Simulation summary

NaAgPtH₆ in P312, trigonal was studied in r2SCAN (remark: without LO-TO splitting), where its highest zone-center phonon equals 2076 cm-1.

La₄NiPt₃Si₄ in C2, monoclinic was studied in PBEsol (remark: without LO-TO splitting), where its highest zone-center phonon equals 341 cm-1.

BaPd₂Sn₂ in C2/m, monoclinic (+0.8% uniaxial strain along [100]) was studied in MACE-MPA-0 (machine-learned potential) (remark: without LO-TO splitting), where its highest zone-center phonon equals 163 cm-1.

Al₂PAs in P3m1, trigonal was studied in r2SCAN (remark: without LO-TO splitting), where its highest zone-center phonon equals 467 cm-1.

Within r2SCAN, Rb2PbCd2Te4 in C2/m (on the lattice of Rb2PbCd2Se4) (remark: without LO-TO splitting) is found to have a highest zone-center phonon of 180 cm-1.

Within MACE-MPA-0 (machine-learned potential), Ag5Cu in Pmmm (remark: without LO-TO splitting) is found to have a highest zone-center phonon of 156 cm-1.

MgZn3Hg2S5Se in Cm was studied in PET-MAD-S 1.6 (machine-learned potential) (remark: without LO-TO splitting), where its highest zone-center phonon equals 348 cm-1.

Within SevenNet-0 (machine-learned potential), Ti₂CoPb in F4̄3m, cubic (remark: without LO-TO splitting) is found to have a highest zone-center phonon of 194 cm-1.

GaAl₃As₃Sb in Cm, monoclinic was studied in r2SCAN (remark: without LO-TO splitting), where its highest zone-center phonon equals 361 cm-1.

Within HISS, TaZr2Mn in Immm (remark: without LO-TO splitting) is found to have a highest zone-center phonon of 299 cm-1.

Experiment gives WP2 (C2/m) a highest zone-centre phonon of 508 cm⁻¹ (single crystal, Raman scattering). alpha-WP₂ was studied in r2SCAN (remark: without LO-TO splitting), where its highest zone-center phonon equals 482 cm-1.

Within PBEsol, La₂HfZrO₇ in Cm, monoclinic (at 10 GPa) (remark: without LO-TO splitting) is found to have a highest zone-center phonon of 678 cm-1.

Within r2SCAN, NaMgZnBO₃Br₂ in R3, rhombohedral (remark: without LO-TO splitting) is found to have a highest zone-center phonon of 1283 cm-1.

CdSnZn₂Te₄ in C2/m, monoclinic (+3% biaxial strain in the (010) plane, other dimensions held) was studied in PBEsol (remark: without LO-TO splitting), where its highest zone-center phonon equals 134 cm-1.

BeCdSn₂SbAs₃ in Cm, monoclinic (-3.6% biaxial strain in the (001) plane, other dimensions held) was studied in PBEsol (remark: without LO-TO splitting), where its highest zone-center phonon equals 554 cm-1.

Within HISS, Mn2N in P63/mmc (at 4 GPa) (remark: without LO-TO splitting) is found to have a highest zone-center phonon of 673 cm-1.

Within r²SCAN+D4, Al₄GaN₅ in Immm, orthorhombic (-1.2% biaxial strain in the (001) plane) (remark: without LO-TO splitting) is found to have a highest zone-center phonon of 819 cm-1.

Within AM05, MgCu₂Ga in P4/mmm, tetragonal (remark: without LO-TO splitting) is found to have a highest zone-center phonon of 305 cm-1.

Experiment gives CS2 (Cmce) at ambient pressure a highest zone-centre phonon of 1530 cm⁻¹ (ATR infrared). CS₂ in Cmce, orthorhombic (at 1.5 GPa) was studied in rVV10 (remark: without LO-TO splitting), where its highest zone-center phonon equals 1508 cm-1.

TaS₂H in R3m, rhombohedral was studied in HSE06+D3 (remark: without LO-TO splitting), where its highest zone-center phonon equals 1529 cm-1.

Within HSE06+D3(BJ), Bi2OSe2 in C2/m (remark: without LO-TO splitting) is found to have a highest zone-center phonon of 557 cm-1.

WPd2 in Immm was studied in PET-OMAD-S (machine-learned potential) (remark: without LO-TO splitting), where its highest zone-center phonon equals 221 cm-1.

ZnLi₃ in Pm3̄m, cubic was studied in PBEsol (remark: without LO-TO splitting), where its highest zone-center phonon equals 408 cm-1.

GeSn₂S₂Se₄ in P3m1, trigonal was studied in rVV10 (remark: without LO-TO splitting), where its highest zone-center phonon equals 309 cm-1.

B₂NP in P4̄m2, tetragonal was studied in PBEsol (remark: without LO-TO splitting), where its highest zone-center phonon equals 974 cm-1.

BaSr₃Ni₄Si₄ in I4mm, tetragonal (at 2 GPa) was studied in r2SCAN (remark: without LO-TO splitting), where its highest zone-center phonon equals 368 cm-1.

LiTiPdGa in F4̄3m, cubic was studied in PBEsol (remark: without LO-TO splitting), where its highest zone-center phonon equals 426 cm-1.

Within LDA, antiperovskite Ba₃SnO in Pm3̄m, cubic (remark: without LO-TO splitting) is found to have a highest zone-center phonon of 188 cm-1.

Within PET-OMAD-S (machine-learned potential), Nb₄Mo in I4/m, tetragonal (+1% biaxial strain in the (001) plane, other dimensions held) (remark: without LO-TO splitting) is found to have a highest zone-center phonon of 205 cm-1.

Within PBEsol, LaBiO2Te in I4mm (remark: without LO-TO splitting) is found to have a highest zone-center phonon of 410 cm-1.

Within LDA, ScCo2Pb in Fm-3m (remark: without LO-TO splitting) is found to have a highest zone-center phonon of 250 cm-1.

Measurements on COS (R3m) find a highest zone-centre phonon of 2004 cm⁻¹ (film, 65 K, infrared transmission at normal incidence). Within HSE06+D3, COS in R3m, rhombohedral (remark: without LO-TO splitting) is found to have a highest zone-center phonon of 2103 cm-1.